[r²SCAN+D4] rhombohedral graphite (carbon): elongation ratio of the Wulff shape = 1, flatness of the minimum-surface-energy crystal shape = 26.41, percentage of total facet area from the dominant form in the equilibrium morphology = 93 %, ⟨γ⟩_Wulff = 0.51 J m⁻², sphericity of the Wulff shape = 0.26 [expt.: C (graphite, P63/mmc): mean surface energy 0.11 J/m² (powder)]
[r²SCAN] Ir₅PdTa₂ (P4/mmm, tetragonal), (112)-oriented surface: E_surf = 2.68 J m⁻²
[r²SCAN] yttrium monoaluminate (C2/c, monoclinic): V/N = 10.2 A^3/atom [expt.: YAlO3 (P63/mmc): volume 12.34 Å³/atom (diffraction)]
[r²SCAN, with a core hole] Bi₇ILa₇O₃₂Y (P1, triclinic), element: Bi: average Bi 4f7/2 binding energy (core-hole method) = 157.37 eV, span of 4f7/2 XPS binding energies over all bismuth sites = 0.40 eV